Calculations on Ge₇SeTe₆ (R3, #146) with r2SCAN meta-GGA yield a lattice constant a of 10.97 Å and a lattice parameter c of 11.04 Å. In experiments on HfTiO4 (Pbcn), the density is 7.21 g/cm³. With r2SCAN meta-GGA, we obtain for HfTiO₄ (hafnium titanate) (Pmmm, #47) a lattice constant a of 3.098 Å, a cell length b of 6.649 Å, a lattice parameter c of 6.685 Å, a mass density of 7.002 g/cm3, a mean nearest-neighbour (NN) spacing of 2.001 Å and a mean bond length at the Hf site for 6-fold coordination of 2.050 Å. With DFT (PBEsol), we obtain for FeCrSi₂ (P2₁, #4) a lattice constant a of 4.493 Å, a cell length b of 4.456 Å, a lattice parameter c of 4.495 Å, a mass density of 6.054 g/cm3, a mean nearest-neighbour (NN) spacing of 2.274 Å and a β angle of the conventional unit cell of 90.87 degrees. With r2SCAN meta-GGA, we obtain for Ag substituting for Zn in CdZnSeTe (R3m) (1 in 7) a lattice constant a of 4.331 Å, a lattice parameter c of 21.33 Å, an average distance from the dopant site to its 4 nearest neighbors of 2.708 Å and a change in cell volume per atom of 0.649 %. With DFT (PBEsol), we obtain for Al substituting for Si (site 2 of 2) in alpha-Si3N4 (P31c) (1 in 12) a lattice constant a of 7.855 Å, a lattice parameter c of 5.627 Å, an average distance from the dopant site to its 4 nearest neighbors of 1.836 Å and a change in cell volume per atom of 1.700 %. Calculations on a Zn(Pd) center (site 1 of 3) in PdPtGe (Pm, #6) (16.7% Zn-doped) with DFT (PBEsol) yield a lattice constant a of 6.815 Å, a cell length b of 3.344 Å, a lattice parameter c of 6.854 Å, an average distance from the dopant site to its 11 nearest neighbors of 2.753 Å and a change in cell volume per atom of -0.089 %. With DFT (PBEsol), we obtain for InGa₂AsSb₂ (Cm, #8) a lattice constant a of 14.34 Å, a cell length b of 4.315 Å and a lattice parameter c of 12.18 Å. Calculations on WMo3S8 (Pmm2) with PBE+D3(BJ) yield a lattice constant a of 3.150 Å, a cell length b of 12.09 Å and a lattice parameter c of 5.457 Å. Calculations on B₆P₅As (Cm, #8) with r2SCAN meta-GGA yield a lattice constant a of 10.73 Å, a cell length b of 3.234 Å, a lattice parameter c of 9.150 Å and a β angle of the conventional unit cell of 115.2 degrees. With DFT (PBE), we obtain for VPtNi (Imm2) a lattice constant a of 2.689 Å, a cell length b of 3.657 Å and a lattice parameter c of 8.026 Å. With DFT (PBE), we obtain for an Al(Ga) center in ScGaN₂ (R-3m, #166) (+1% biaxial strain in the (0001) plane (cubic {111}), 1 in 7 substituted) a lattice constant a of 3.173 Å, a lattice parameter c of 14.84 Å, an average distance from the dopant site to its 6 nearest neighbors of 2.139 Å and a change in cell volume per atom of -0.273 %. With DFT (PBEsol), we obtain for SnSiO₄ (Cmmm, #65) (in-plane biaxial strain of -1.5%, (010)-oriented, i.e. {110} in the tetragonal setting) a lattice constant a of 6.181 Å, a cell length b of 6.460 Å and a lattice parameter c of 2.912 Å. With DFT (PBE), we obtain for a Sn(Bi) center (site 3 of 3) in Bi₃AlO₆ (R3, #146) (1 out of 9) a lattice constant a of 5.798 Å, a lattice parameter c of 14.62 Å, an average distance from the dopant site to its 6 nearest neighbors of 2.129 Å and a change in cell volume per atom of -3.010 %. With DFT (PBE), we obtain for AgNiAl (I4mm, #107) a lattice constant a of 3.002 Å and a lattice parameter c of 9.443 Å. With DFT (PBEsol), we obtain for TaSiC2 (P-4m2) a lattice constant a of 3.206 Å, a lattice parameter c of 4.766 Å, a mass density of 7.900 g/cm3, a mean nearest-neighbour (NN) spacing of 1.963 Å and a mean bond length at the Ta site for 4-fold coordination of 2.073 Å. With rev-vdW-DF2, we obtain for a Sb(Te) center (site 2 of 4) in SnGe₄STe₄ (Cm, #8) (1 out of 12) a lattice constant a of 7.226 Å, a cell length b of 4.172 Å, a lattice parameter c of 17.86 Å, an average distance from the dopant site to its 6 nearest neighbors of 2.911 Å and a change in cell volume per atom of -1.496 %. With r2SCAN meta-GGA, we obtain for Ge2SeTe (P3m1) a lattice constant a of 4.060 Å and a lattice parameter c of 21.63 Å. With DFT (PBE), we obtain for a Ge(Ga) center in Al₃GaSb₂As₂ (Fmm2, #42) (1 out of 4) a lattice constant a of 8.450 Å, a cell length b of 8.538 Å, a lattice parameter c of 11.97 Å, an average distance from the dopant site to its 4 nearest neighbors of 2.652 Å and a change in cell volume per atom of 0.695 %. When ZrN (Fm-3m) is measured, a = 4.585 Å (rocksalt, diffraction) and the density is 7.32 g/cm³ (fcc). With DFT (PBE), we obtain for rock-salt ZrN (Fm-3m) a lattice constant a of 4.595 Å, a mass density of 7.205 g/cm3, a mean nearest-neighbour (NN) spacing of 2.297 Å and a mean bond length at the Zr site for 6-fold coordination of 2.297 Å. When Ba3ZrRu2O9 (P63/mmc) is measured, a = 5.783, c = 14.251 Å (diffraction). With DFT (PBE), we obtain for Ba₃ZrRu₂O₉ (P6₃/mmc, #194) a lattice constant a of 5.838 Å and a lattice parameter c of 14.40 Å. With rev-vdW-DF2, we obtain for NbWMo₂S₈ (Pmm2, #25) a lattice constant a of 3.212 Å, a cell length b of 12.18 Å and a lattice parameter c of 5.565 Å. With DFT (PBEsol), we obtain for a Sb(Sn) center in ZnSnSe₂ (Pm, #6) (1 out of 8) a lattice constant a of 4.006 Å, a cell length b of 4.060 Å, a lattice parameter c of 6.544 Å, an average distance from the dopant site to its 8 nearest neighbors of 3.253 Å and a change in cell volume per atom of -0.755 %. Experimentally, CsAlO2 (Fd-3m) has a = 8.098 Å (diffraction). With DFT (PBEsol), we obtain for CsAlO₂ (cesium aluminate) (Fd-3m, #227) a lattice constant a of 8.120 Å. With PBE+D3(BJ), we obtain for Sb₂SSeTe (R3m, #160) a lattice constant a of 4.056 Å, a lattice parameter c of 28.22 Å, a mass density of 5.972 g/cm3, a mean nearest-neighbour (NN) spacing of 2.856 Å and an average spacing between adjacent layers of 9.407 Å.